{"compound": "La2Y2O5Se", "space_group": "P-3m1", "method": "QSGW with the vertex", "band gap by QSGW with the vertex [eV]": 4.37, "least direct gap by QSGW with the vertex [eV]": 4.54}
{"compound": "zirconium diselenide", "space_group": "Fd3̄m", "method": "QSGW with the vertex", "band gap by QSGW with the vertex [eV]": 0.95, "least direct gap by QSGW with the vertex [eV]": 0.95, "expt.": "ZrSe2 (C6 (CdI2 type), P-3m1): optical gap 1.2 eV (298 K); ZrSe2 (P-3m1): smallest direct gap 1.61 eV"}
{"compound": "rock-salt strontium oxide", "space_group": "Fm3̄m", "method": "QSGW with the vertex", "band gap by QSGW with the vertex [eV]": 6.53, "least direct gap by QSGW with the vertex [eV]": 6.62, "expt.": "band gap 5.7 eV, smallest direct gap 5.79 eV (at X, at an unstated temperature, by optical measurements, on a single crystal)"}
{"compound": "SrLaAlGeO₆", "space_group": "F4̄3m", "method": "QSGW with the vertex", "band gap by QSGW with the vertex [eV]": 6.76, "least direct gap by QSGW with the vertex [eV]": 6.76}
{"compound": "barium pyroarsenate", "space_group": "C2/c", "method": "QSGW with the vertex", "band gap by QSGW with the vertex [eV]": 7.87, "least direct gap by QSGW with the vertex [eV]": 8.03}
{"compound": "Mg3ZnO4", "space_group": "Pm-3m", "method": "QSGW with the vertex", "band gap by QSGW with the vertex [eV]": 5.99, "least direct gap by QSGW with the vertex [eV]": 7.19}
{"compound": "cadmium metaarsenate", "space_group": "P6₃/mcm", "method": "QSGW with the vertex", "band gap by QSGW with the vertex [eV]": 6.06, "least direct gap by QSGW with the vertex [eV]": 6.19}
{"compound": "Ba₂O(O₂)", "space_group": "P4/nmm", "method": "QSGW with the vertex", "band gap by QSGW with the vertex [eV]": 4.74, "least direct gap by QSGW with the vertex [eV]": 5.04}
{"compound": "HgGaO₂", "space_group": "P1̄", "method": "QSGW with the vertex", "band gap by QSGW with the vertex [eV]": 0.67, "least direct gap by QSGW with the vertex [eV]": 1.76}
{"compound": "K₂CuVTe₄", "space_group": "Fddd", "method": "QSGW with the vertex", "band gap by QSGW with the vertex [eV]": 0.48, "least direct gap by QSGW with the vertex [eV]": 0.83}
{"compound": "CaSnN₂", "space_group": "R3̄m", "method": "QSGW with the vertex", "band gap by QSGW with the vertex [eV]": 3.20, "least direct gap by QSGW with the vertex [eV]": 3.27, "expt.": "band gap 2.3 eV (UV-vis diffuse reflectance)"}
{"compound": "Na₂YF₅", "space_group": "Cmcm", "method": "QSGW with the vertex", "band gap by QSGW with the vertex [eV]": 12.97, "least direct gap by QSGW with the vertex [eV]": 13.01}
{"compound": "K₃BiO₃", "space_group": "I4̄3m", "method": "QSGW with the vertex", "band gap by QSGW with the vertex [eV]": 5.88, "least direct gap by QSGW with the vertex [eV]": 5.90}
{"compound": "KMg₄P₃", "space_group": "Cmcm", "method": "QSGW with the vertex", "band gap by QSGW with the vertex [eV]": 2.96, "least direct gap by QSGW with the vertex [eV]": 2.96}